DFT results

hexagonal WSnS4 (P-6m2, #187)
functional: r2SCAN+rVV10
remark: doubtful: the gap is so narrow that the bands may be crossed or inverted
computed energy band gap: 0.1 eV

trigonal Nb3VSe8 (P3m1, #156), under +2.25% shear between [0001] and [1-100]
functional: PBE+D3(BJ)
computed energy band gap: 0.0 eV

trigonal ordered TaW1.5Mo0.5N3 (P3m1, #156), biaxially strained by +1% in the (11-20) plane
functional: r2SCAN+rVV10
computed energy band gap: 0.0 eV

cubic ordered Sc0.25In0.75N (Pm-3m, #221), uniaxial strain ∥ [111]: +1.2%
functional: PBE0
remark: doubtful: the step to a band edge, which was taken from another method's bands, may not hold here
computed energy band gap: 1.6 eV

orthorhombic ordered W0.75Mo0.25Se2 (Pmm2, #25), uniaxial strain ∥ [010]: +3%
functional: GLLB-SC
computed energy band gap: 1.5 eV

monoclinic ordered Mg0.75Zn0.25O (P21/m, #11)
functional: DFT-PBE
computed energy band gap: 3.1 eV

Ge4SSe2Te (Pm), Pm order with 67% unlike pairs
functional: PBE0@PBE
computed energy band gap: 1.6 eV

tetragonal Hf2PtCu (P4/mmm, #123)
functional: r2SCAN+SOC
computed energy band gap: 0.0 eV

monoclinic NaGeI3 (P21/m, #11)
functional: HSE06@PBE
computed energy band gap: 3.0 eV

α-tin monoxide (P4/nmm, #129), biaxially strained by -1.2% in the (001) plane
functional: r2SCAN+D3(BJ)
computed energy band gap: 0.0 eV
measured: unstrained SnO (P4/nmm): band gap = 0.7 eV (indirect, approximate)

orthorhombic tin (Immm, #71)
functional: PW91
computed energy band gap: 0.0 eV
measured: Sn (Fd-3m): band gap = 0 eV (at an unstated temperature)

tetragonal ordered PbHf0.5Zr0.5O3 (I4/m, #87), constrained to the Pb2HfTiO6 lattice
functional: DFT-PBEsol
computed energy band gap: 1.9 eV

trigonal In3P2As (P3m1, #156)
functional: r2SCAN0
computed energy band gap: 1.9 eV

tetragonal ordered Mg0.2Zn0.8S (I-4, #82)
functional: HSE06@PBE
computed energy band gap: 3.5 eV

tetragonal lithium gallate (P4/mmm, #123), uniaxial strain ∥ [001]: -1.6%
functional: GW (G0W0 from PBEsol)
computed energy band gap: 3.9 eV
measured: unstrained LiGaO2 (Pna21): band gap = 5.6 eV (powder, optical band gap)

orthorhombic Ta2W3 (Fmmm, #69), biaxially strained by +1.2% in the (010) plane
functional: DFT-PBEsol
computed energy band gap: 0.0 eV

Ca2SnGeF8 (P4mm)
functional: PBE0@PBE
computed energy band gap: 5.5 eV

alpha-Al2O3 (R-3c), -2.4% biaxial strain in the (0001) plane
functional: HSE06@PBE
computed energy band gap: 8.2 eV
measured: unstrained Al2O3 (hR10, R-3c): band gap = 8.7 eV (ceramic, >99% purity)

HfSSe, 2D slab, +2.4% in-plane biaxial strain
functional: DFT-PBEsol
remark: doubtful
computed energy band gap: 1.0 eV

orthorhombic Pd4Pt2Si3 (Amm2, #38), constrained to the Pd4Ni2Si3 lattice
functional: DFT-PBE
computed energy band gap: 0.0 eV

CsPbCl2Br perovskite (P4/mmm, #123), uniaxial strain ∥ [100]: -3%
functional: revPBE
computed energy band gap: 1.6 eV
measured: unstrained CsPbCl2Br (alloy, Pnma): band gap = 2.88 eV

C14 Laves phase TiFe2 (P63/mmc)
functional: DFT-PBE
remark: doubtful
computed energy band gap: 0.0 eV

orthorhombic MnNi2Zn (Pmmm, #47), under +4.5% shear between [010] and [100]
functional: r2SCAN+rVV10
computed energy band gap: 0.0 eV

GaAl2P3 (P3m1), -2.4% biaxial strain in the (0001) plane, other dimensions held
functional: PBE0@PBE
computed energy band gap: 2.6 eV